First-principles data

Q: What does r2SCAN, of the electrons alone give for hexagonal barium diiodide (space group P-62m)?
A: The birefringence is 0.031 and the index of refraction is 2.034.

Q: What does DFT (r2SCAN) give for trigonal AlBaHSi (space group P3m1)?
A: The high-frequency dielectric constant ε∞ (r2SCAN) is 12.06.

Task: estimate the r2SCAN+rVV10 result for orthorhombic BaKPS4 (space group Pnma).
Answer: V/N 27.3 A^3/atom
As measured, it has a volume of 28.05 Å³/atom (diffraction).

Q: What does Boltzmann equation in PET-MAD, on a structure that the potential relaxed and DFT didn't give for BaCd2P2 (space group P-3m1) (temperature: 300)?
A: The mean lattice thermal conductivity κL at 300 K (BTE, machine learning potential) is 5.62 W m-1 K-1, the lattice thermal conductivity (LTC) along the highest-LTC direction, MLFF-based BTE, 300 K is 6.00 W m-1 K-1, the min. principal κL (300 K, BTE, MLIP) is 4.86 W m-1 K-1, the ratio of largest to smallest principal lattice thermal conductivity at 300 K from the phonon Boltzmann equation with a machine-learnt potential is 1.23, the κL,avg (300 K, isotopically pure, BTE, MLIP) is 5.88 W m-1 K-1 and the average phonon linewidth-to-frequency ratio at 300 K from the Boltzmann transport equation with a machine-learned interatomic potential is 1.1 %.

Q: What does DFT (r2SCAN) give for tetragonal O3RbSb (space group I4_1md)?
A: The computed bandgap is 1.74 eV.

Q: What does DFT (r2SCAN) give for Na2C2O4 (space group I41/amd)?
A: The maximum phonon frequency ω_max at the Gamma point (no NAC) is 1600 cm-1, the wavenumber of the most intense Raman band in the 120–400 cm⁻¹ region is 122 cm-1, the Raman efficiency of the most intense line between 120 and 400 cm⁻¹ is 68.5 10⁻⁹ per cm and steradian, the total Raman dS/dΩ (non-LO modes, 120–400 cm⁻¹) is 78.6 10⁻⁹ per cm and steradian and the area of the most intense Raman band in the 120–400 cm⁻¹ range as a percentage of the full-spectrum area is 54 %.
Measurements on Na2C2O4 (P21/c) find a highest zone-centre phonon of 1643 cm⁻¹ (Raman microprobe).

Q: What does r2SCAN+rVV10 give for SnWO4 (space group C2/c)?
A: The E_form is -1.98 eV atom⁻¹.
Experiment gives SnWO4 (phase not stated) a formation enthalpy of -1163 kJ/mol (298 K).

Task: estimate the DFT (r2SCAN) result for monoclinic neodymium orthoantimonate (space group P2_1/c).
Answer: E_form -2.55 eV atom⁻¹

Task: estimate the hybrid DFT (HSE06) result for CsYZnSe3 (space group Cmcm).
Answer: computed direct gap Eg^dir 3.12 eV
Experimentally, CsYZnSe3 (Cmcm) has a band gap of 2.41 eV (orthorhombic, single crystal, (010) face).

Q: What does DFT (r2SCAN) give for rhombohedral BaCs4Sb2 (space group R3m)?
A: The ρ is 4.24 g/cm3, the formation energy with respect to competing phases is 83 meV per atom and the atomization energy per atom is 2.06 eV atom⁻¹.

Q: What does DFT (r2SCAN) give for tetragonal Mg2Pd4Si (space group P4/mmm)?
A: The r2SCAN resistivity of a square wire of width 8 nm at 300 K is 18.4 uOhm cm.

Q: What does DFT (r2SCAN) give for orthorhombic titanium(IV) oxyhydroxide (space group Pbam)?
A: The ρ is 3.14 g/cm3, the formation energy with respect to competing phases is 77 meV per atom and the atomization energy per atom is 5.09 eV atom⁻¹.